{"formula": "AlCuPt₂", "sg": "P4/mmm, no. 123", "xc": "SCAN", "DOS within ~0.4 eV of EF [states/eV per atom]": 0.205}
{"formula": "CGeSi₂", "sg": "Pmc2₁, no. 26", "case": "neutral V_{Si} (site 3 of 4), simulation box of 32 atoms", "xc": "r2SCAN+SOC", "DOS within ~0.4 eV of EF [states/eV per atom]": 0.115}
{"formula": "L12 Fe₃Pt", "xc": "rMS-RPBEl", "DOS within ~0.4 eV of EF [states/eV per atom]": 0.963, "DOS spin polarization near EF [%]": -56.64, "largest single-site spin moment (m_max) [Bohr magnetons]": 2.807, "measured": "ordered moment = 2.7 μB (for Fe)"}
{"formula": "MoTa", "sg": "I4/mmm, no. 139", "xc": "r2SCAN", "DOS within ~0.4 eV of EF [states/eV per atom]": 0.641}
{"formula": "FeCoNi4S8", "sg": "I-4m2", "case": "Bi substituting for S (next to 1 Co and 3 Ni), 1 in 16", "xc": "HSE06", "DOS within ~0.4 eV of EF [states/eV per atom]": 0.335}
{"formula": "AuNbV", "sg": "Cmmm, no. 65", "xc": "r2SCAN", "DOS within ~0.4 eV of EF [states/eV per atom]": 0.728, "G_VRH [GPa]": 58.98, "VRH-averaged elastic modulus E [GPa]": 160.2, "energy relative to the composition-weighted average of Nb₂Au and V₂Au in their Fmmm forms [meV per atom]": 21.97, "ν_VRH": 0.358, "vL (polycrystal) [km s⁻¹]": 4.777}
{"formula": "Al₃Hf₂Ni", "sg": "P6₃/mmc, no. 194", "case": "Zr_{Hf}, 1-in-12 replacement", "xc": "optB88-vdW", "DOS within ~0.4 eV of EF [states/eV per atom]": 0.837}
{"formula": "CuSi₂V₅", "sg": "P4̄m2, no. 115", "xc": "PBEsol", "remark": "doubtful: the average over energy may be far from the value at the Fermi level itself, and can even change the other way", "DOS within ~0.4 eV of EF [states/eV per atom]": 0.831}
{"formula": "PtRh₂Ru₇", "sg": "P6̄m2, no. 187", "case": "Ag_{Ru} (site 3 of 4), doped with 14.3% silver", "xc": "HSE06", "DOS within ~0.4 eV of EF [states/eV per atom]": 0.738}
{"formula": "Al₃Co₂Ti₃", "sg": "P6̄2m, no. 189", "case": "neutral V_{Ti}, simulation box of 24 atoms", "xc": "HSE06", "DOS within ~0.4 eV of EF [states/eV per atom]": 0.452}
{"formula": "NbTa", "sg": "Fd3̄m, no. 227", "case": "Hf_{Nb}, 1-in-16 replacement", "xc": "HSE12s", "DOS within ~0.4 eV of EF [states/eV per atom]": 1.205}
{"formula": "CHfN₃Zr₃", "sg": "P4mm, no. 99", "case": "W_{Zr} (next to 6 N), 1-in-12 replacement", "xc": "r2SCAN", "DOS within ~0.4 eV of EF [states/eV per atom]": 0.288}
{"formula": "CoZnZr", "sg": "P31m, no. 157", "case": "Ru_{Co} (9-fold site), 1-in-9 replacement", "xc": "HSE06", "DOS within ~0.4 eV of EF [states/eV per atom]": 0.550}
{"formula": "B₂W₃", "sg": "P4/mbm, no. 127", "case": "C_{B}, 1-in-12 replacement", "xc": "HSE06", "DOS within ~0.4 eV of EF [states/eV per atom]": 0.352}
{"formula": "AlC₂SbZr₄", "sg": "P6̄m2, no. 187", "case": "neutral V_{Sb}, simulation box of 32 atoms", "xc": "PBEsol", "DOS within ~0.4 eV of EF [states/eV per atom]": 0.467}
{"formula": "Hf₄N₇TiV₂", "sg": "R3m, no. 160", "xc": "SCAN+rVV10", "remark": "not the ground state; doubtful", "DOS within ~0.4 eV of EF [states/eV per atom]": 0.465}